Computed values

[HSE06+D3] C22H10Cl4N2 (P-1): theoretical lowest direct bandgap = 2.107 eV
[HSE06] InGa3PSb3 (Pmm2, no. 25) (remark: doubtful): theoretical lowest direct bandgap = 0.290 eV
[evGW0@r2SCAN] Bi2Sb4SeTe8 (Cm), +3.6% biaxial strain in the (001) plane, other dimensions held: theoretical lowest direct bandgap = 0.555 eV
[r2SCAN+D3(BJ)] HgS (Pnma, no. 62): theoretical lowest direct bandgap = 2.276 eV; vs experiment: HgS (P3221): band gap 2.0 eV
[HSEsol] HfSnGe2O8 (C2/m, no. 12): theoretical lowest direct bandgap = 3.620 eV
[HSEsol] Mg2Cd8S6TeSe3 (Pm, no. 6), at 6 gigapascals: theoretical lowest direct bandgap = 1.784 eV
[ωB97X] Sr3SiH2 (Cmcm, no. 63): theoretical lowest direct bandgap = 4.625 eV
[EV93] Sn2Ge2SeTe3 (Pm, no. 6), under uniaxial strain of +0.8% in the [010] direction: theoretical lowest direct bandgap = 0.615 eV
[rev-vdW-DF2] LiO2Br (P4_2/ncm, no. 138), +2.4% (001) biaxial strain, out-of-plane dimension fixed: theoretical lowest direct bandgap = 1.408 eV
[r2SCAN+rVV10] FeIn3 (P42/mnm) (remark: doubtful: a missing or small moment may come from starting with too little spin, or none): theoretical lowest direct bandgap = 0.559 eV
[PBEsol] Li2CuTaSe2S2 (Fmm2): theoretical lowest direct bandgap = 1.466 eV
[evGW0@r2SCAN] Ge2Bi2S5 (Cm, no. 8): theoretical lowest direct bandgap = 0.982 eV
[LDA] C24H16S2 (P2_1/c, no. 14), at 1.5 gigapascals: theoretical lowest direct bandgap = 1.763 eV
[evGW@r2SCAN] CuCd2GaS4 (Pmn2_1, no. 31): theoretical lowest direct bandgap = 1.649 eV, optical transition energy (median) = 6.531 eV
[HSE12] SrMg3SnN4 (Cm): theoretical lowest direct bandgap = 2.418 eV
[HSE06] BAl2P2As (P3m1, no. 156): theoretical lowest direct bandgap = 1.744 eV, direction-averaged hole mass mh (harmonic mean) = 0.336 m_0
[HSE06+D3(BJ)] Sc2GeCl2 (R-3m) (remark: doubtful): theoretical lowest direct bandgap = 1.025 eV
[HSE12] Ca5MgTe5S (Cm, no. 8): theoretical lowest direct bandgap = 3.164 eV
[GW (G₀W₀@PBEsol)] PbMg4SSe4 (R3m, no. 160): theoretical lowest direct bandgap = 2.659 eV
[M08-HX] AgBSe2 (I-42d): theoretical lowest direct bandgap = 4.678 eV
[EV93] CsCl-type CsBr (Pm-3m, no. 221), under biaxial strain of -2.4% in the (110) plane: theoretical lowest direct bandgap = 5.322 eV; vs experiment: unstrained CsBr (CsCl type, Pm-3m): band gap 7.3 eV (mostly low-temperature values)
[r²SCAN] LuTaSe4 (P2/c, no. 13), +5.4% [001]/[010] shear strain: theoretical lowest direct bandgap = 0.938 eV
[LDA] N (P-1, no. 2), under uniaxial strain of +1.5% in the [010] direction: theoretical lowest direct bandgap = 6.707 eV; vs experiment: N2 (Pa-3): optical gap 8.5 eV (film, 6 K, VUV absorption)
[HSE06] Cu4ZnCdSi2S4Se4 (P1, no. 1), under uniaxial strain of -0.5% in the [010] direction: theoretical lowest direct bandgap = 1.961 eV
[HSE06] Ca2HgC3N6 (C2/m, no. 12): theoretical lowest direct bandgap = 3.017 eV
[HSE06@PBE] alpha-B2O3, [0001] axis strained by +3%, remaining dimensions unchanged: theoretical lowest direct bandgap = 8.729 eV
[HSE06] Li9NTe3 (Pm-3m): theoretical lowest direct bandgap = 2.689 eV
[HSE06] GaInAl2N4 (C2/m, no. 12): theoretical lowest direct bandgap = 3.536 eV
[HSE06+D3] C8H4N2S2 (P2_1/c, no. 14): theoretical lowest direct bandgap = 3.872 eV, direction-averaged hole mass mh (harmonic mean) = 3.010 m_0
[PBEsol] double perovskite La2CoPtO6, spins antiparallel between neighbouring (001) planes (remark: doubtful: the gap is so narrow that the bands may be crossed or inverted): theoretical lowest direct bandgap = 0.115 eV
[PBEsol] In3Ga4P6As (Cm), -2.25% biaxial strain in the (100) plane, other dimensions held: theoretical lowest direct bandgap = 1.121 eV
[GAM] Ga3Al2N4P (Cm, no. 8): theoretical lowest direct bandgap = 0.905 eV